DFT results

1. Cu3Mg(OH)6Cl2 (space group P-3m1): r²SCAN+rVV10 energy above hull (E_hull) 0.0 meV per atom, cohesive energy E_c 3.90 eV per atom, density 3.39 g/cm^3
2. VO2 (space group Imm2): r²SCAN+U (remark: has imaginary modes; without LO-TO splitting) maximum zone-center phonon frequency (no LO-TO splitting) 705 1/cm; vs observed: VO2 (low-temperature phase, P21/c): highest zone-centre phonon = 710 cm⁻¹ (infrared-active, E perpendicular to a_m, infrared spectroscopy)
3. BeGeAsP (space group I212121): r²SCAN phonon-induced slope of E_g(T) at room temperature without thermal expansion -0.27 meV/K, electron-phonon zero-point renormalization of the band gap (fixed lattice) -70 meV, fixed-lattice el-ph ΔE_g(300 K) including ZPR -119 meV
4. Sc3ZrN4 (space group Cmmm): r²SCAN Sc RMS displacement per axis at 0 K 0.038 Å, Zr RMS displacement per axis at 0 K 0.031 Å, N RMS displacement per axis at 0 K 0.051 Å
5. As2TeSe2 (space group R3m), electron transport: r²SCAN + SOC (remark: The undoped crystal's own electrons and holes change the coefficient by 10 μV/K or more up to 10¹⁸ per cm³ at 600 K and up to 10¹⁹ at 900 K, and the second set's often at heavier doping and lower temperature too. Those values hang on the gap, and on giving electrons and holes the same relaxation time. r2SCAN usually makes a gap too narrow. HSE06 gives these bands a gap of 0.69 eV) S (600 K, doping 1e+18 cm⁻³) -415 uV/K, S (600 K, doping 1e+19 cm⁻³) -335 uV/K, S (600 K, doping 1e+20 cm⁻³) -173 uV/K, S (600 K, doping 1e+21 cm⁻³) -88 uV/K
6. Na2SiO3 (space group Cmc21), at 600 K: r²SCAN phonon frequency below which 50% of the heat is carried for a grain size of 100 nm 95 1/cm, phonon frequency below which 90% of the heat is carried for a grain size of 100 nm 588 1/cm
7. VSiAs (space group P4/nmm): r²SCAN phonon energy ħω below which 50% of the resistivity ρ(77 K) arises 17 meV
8. epsilon-InSe (space group P-6m2), at a temperature of 600 K: r²SCAN+rVV10 median MFP of heat-carrying phonons 36 nm, median group speed of heat-conducting phonon modes 1.6 km s⁻¹, median heat-carrier lifetime 19 ps
9. β-Na2ThF6, electron transport: r²SCAN + SOC (remark: The electrons are so heavy that they may hop rather than move in bands, which the calculation assumes) S (900 K, doping 1e+18 cm⁻³) -884 uV/K, S (900 K, doping 1e+19 cm⁻³) -686 uV/K, S (900 K, doping 1e+20 cm⁻³) -487 uV/K, S (900 K, doping 1e+21 cm⁻³) -288 uV/K
10. CaPtO3 (space group Pnma), at a temperature of 300 K: r²SCAN force from third-order IFCs as % of that from second-order IFCs at classical thermal displacements 16, Γ_4ph as a percentage of Γ_total for heat-carrying phonons 23, off-diagonal contribution to lattice thermal conductivity in percent 9
11. Ba3SrMg4F16 (space group Cm), at a temperature of 300 K: r²SCAN median MFP of heat-carrying phonons 8.9 nm, median group speed of heat-conducting phonon modes 2.4 km s⁻¹, median heat-carrier lifetime 3.1 ps
12. KCdSb (space group P4/nmm), valence-band holes: r²SCAN + SOC (remark: The undoped crystal's own electrons and holes change the coefficient by 10 μV/K or more up to 10²⁰ per cm³ at 300 K, up to 10²⁰ at 600 K and up to 10²⁰ at 900 K, and the second set's often at heavier doping and lower temperature too. Those values, of which some even have their sign reversed, hang on the gap, and on giving electrons and holes the same relaxation time. r2SCAN usually makes a gap too narrow. HSE06 gives these bands a gap of 0.14 eV) S (900 K, doping 1e+18 cm⁻³) -32 uV/K, S (900 K, doping 1e+19 cm⁻³) -27 uV/K, S (900 K, doping 1e+20 cm⁻³) 27 uV/K, S (900 K, doping 1e+21 cm⁻³) 89 uV/K
13. K3Cr11S18 (space group C2/m), at a temperature of 300 K: r²SCAN median MFP of heat-carrying phonons 19 nm, median group speed of heat-conducting phonon modes 2.6 km s⁻¹, median heat-carrier lifetime 7.9 ps
14. Sr2Zn2O2SeS (space group P3m1), valence-band holes: r²SCAN + SOC maximum power factor divided by relaxation time at room temperature 3.9 ×10¹⁰ W/(m K² s), maximum power factor divided by relaxation time at 600 K 10 ×10¹⁰ W/(m K² s), maximum power factor divided by relaxation time at 900 K 17 ×10¹⁰ W/(m K² s)
15. A15 V3Ir: r²SCAN T_c assuming an effective Coulomb repulsion μ* of 0.10 0.00 K, T_c assuming an effective Coulomb repulsion μ* of 0.16 0.00 K
16. TiV3O8 (space group Cc): r²SCAN+U calculated energy band gap 0.35 eV
17. FeAl2O4 (space group I41/amd): r²SCAN+U Fe RMS displacement per axis at 0 K 0.042 Å, Al RMS displacement per axis at 0 K 0.043 Å, O RMS displacement per axis at 0 K 0.050 Å
18. Mg2Sn2AsP3 (space group C2): r²SCAN + SOC intrinsic Seebeck coefficient along the direction of highest electrical conductivity at 900 K -300 uV/K, Seebeck coefficient S of the undoped material at 900 K along the axis of second-highest conductivity -418 uV/K, zero-doping Seebeck coefficient at 900 K in the third most conductive principal direction -472 uV/K
19. Cs3AlGe2O7 (space group C2/c): r²SCAN Cs-projected mean phonon frequency 62 1/cm, Al-projected mean phonon frequency 479 1/cm, Ge-projected mean phonon frequency 295 1/cm, O-projected mean phonon frequency 438 1/cm
20. La5P4S (space group Immm): r²SCAN free-carrier plasma frequency 3.0 eV, Fermi velocity v_F (rms) 0.65 ×10⁶ m/s, electron–phonon coupling-weighted log-average phonon energy ħω_log 20 meV, ħω̄_2 23 meV, electron-phonon coupling constant λ times mean square phonon energy 93 meV², phonon energy at which the cumulative electron-phonon coupling λ(ω) reaches half its total 26 meV
21. AgPb2Br5 (space group C2/c): r²SCAN+rVV10 mean atomic volume 28.9 Å^3/atom; vs observed: volume = 29.22 Å³/atom (diffraction)
22. LiAg3O2 (space group Ibam), at a temperature of 300 K: r²SCAN median MFP of heat-carrying phonons 6.7 nm, median group speed of heat-conducting phonon modes 1.6 km s⁻¹, median heat-carrier lifetime 4.6 ps
23. Ba3Mn2PtO9 (space group R-3m): r²SCAN+U and HSE06 frequency of the strongest IR mode 516 1/cm, intensity of the strongest IR band 4223 km/mol, summed IR intensity ΣI_IR 14783 km/mol, highest polar LO phonon frequency 737 1/cm
24. Ba3Cu2Zn2As4 (space group P-3m1), at a temperature of 300 K: r²SCAN+rVV10 a-axis lattice thermal conductivity of a single 100 nm grain 2.7 W/(m·K), grain-interior phonon thermal conductivity parallel to b at 100 nm grain size 2.7 W/(m·K), lattice thermal conductivity along the c axis within a single 100 nm grain 1.4 W/(m·K)